Calculations on body-centered cubic radium with DFT (r2SCAN) yield a heat of formation of 0.00 eV/atom.
With r2SCAN+U, we obtain for Ce6O12Pu [R-3, #148] an occupation n_5f per Pu atom of 4.8, a Pu 5f-band center vs. E_F (occupied states) of -2.51 eV, an occupation n_2p per O atom of 4.7 and an O 2p-band center vs. E_F (occupied states) of -3.87 eV.
With DFT (r2SCAN), we obtain for Sc3In [Pm-3m] a volume of 23.2 Å^3/atom. Experiment gives Sc3In (P63/mmc) a volume of 23.13 Å³/atom (diffraction).
With r2SCAN+rVV10, we obtain for C16H10F4O2S2 [C2/c] an E above hull of 312 meV per atom, an E_coh of 5.08 eV/atom and a mass per unit volume of 1.68 g/cc.